Calculations on Mg2LaInSi [I4mm] with r²SCAN yield a resistivity from phonons at 300 K (in the basal plane) of 79.42 μΩ cm, a resistivity from phonons at 300 K (along c) of 46.94 μΩ cm, an electron-phonon coupling constant λ of 0.723 and an electrons' mean free path at 300 K of 3.474 nm. With r²SCAN, we obtain for Ca2ZrMnO6 [Fm-3m] (remark: not the ground state) a volume of 11.9 Å³/atom. With r2SCAN+D3(BJ), we obtain for SrBi2O4 [C2/m] (+1% uniaxial strain along [001]) a lattice constant a of 19.25 Å, a lattice constant b of 4.324 Å, a lattice constant c of 6.097 Å, a density of 7.475 g/cm³, a mean distance to the nearest neighbour of 2.127 Å and a shortest distance from Bi to its first shell of neighbours of 2.009 Å. When SrBi2O4 (C2/m) is measured, a = 19.301, b = 4.356, c = 6.105 Å (X-ray powder diffraction, on the paper's own axes). When unstrained SrBi2O4 (C2/m) is measured, the density is 7.392 g/cm³ (from XRD lattice parameters). Calculations on Sc3Ru2Cu [Cmmm] with PBEsol yield a formation energy of -0.48 eV/atom. Calculations on SnHfSiGeO7 [P1] with r²SCAN (remark: without LO-TO splitting) yield a highest zone-center phonon frequency of 954 cm-1. With r2SCAN+rVV10, we obtain for Ba3PtO4 [I4/mmm] (remark: doubtful) a mean electron effective mass of 0.50 m_e. Calculations on SnHg2ZnTe4 [P3m1] with PBEsol yield a formation energy of -0.13 eV/atom. Calculations on MnZn3Te4 [P-42m] with r²SCAN yield a net magnetic moment of 0.00 μB/atom. Calculations on tetragonal SiS2 (+1.6% biaxial (001) strain at constant perpendicular cell length) with r²SCAN (remark: without LO-TO splitting) yield a highest zone-center phonon frequency of 539 cm-1. As measured, unstrained SiS2 (bulk chain structure of edge-sharing tetrahedra, Ibam) has a highest zone-centre phonon of 630 cm⁻¹ (Raman). With r²SCAN, we obtain for Sn2O3 [P21/c] (-1.5% equibiaxial strain in (001)) a lowest optical phonon at the zone centre (negative if imaginary) of 67.91 cm⁻¹, a mean electronic relative permittivity of 5.784 and a long-wavelength refractive index (mean over directions) of 2.405. With r2SCAN-L, we obtain for CoSn2 [Fm-3m] a volume of 19.6 Å³/atom. Experimentally, CoSn2 (I4/mcm) has a volume of 18.42 Å³/atom (diffraction). Calculations on In2CuO4 [P4/ncc] with r²SCAN (remark: not the ground state) yield a largest spin moment on one atom of 0.618 μB. With LDA, we obtain for Ca2AlN4 [I4/mmm] a volume of 11.9 Å³/atom. Calculations on B4PNSb2 [R3m] with PBEsol (remark: without LO-TO splitting) yield a highest zone-center phonon frequency of 970 cm-1. With PET-OMAD-S (machine-learned potential), we obtain for CaAu2In [Fm-3m] a shear modulus (Hill average) of 19.90 GPa, a Young's modulus (Hill average) of 54.75 GPa, an elastic constant C11 of 88.79 GPa, an elastic constant C12 of 65.86 GPa, an elastic constant C44 of 28.78 GPa and a Poisson's ratio (Hill average) of 0.376. With HSE06, we obtain for La3FeGe [P4mm] a bulk modulus of 51 GPa.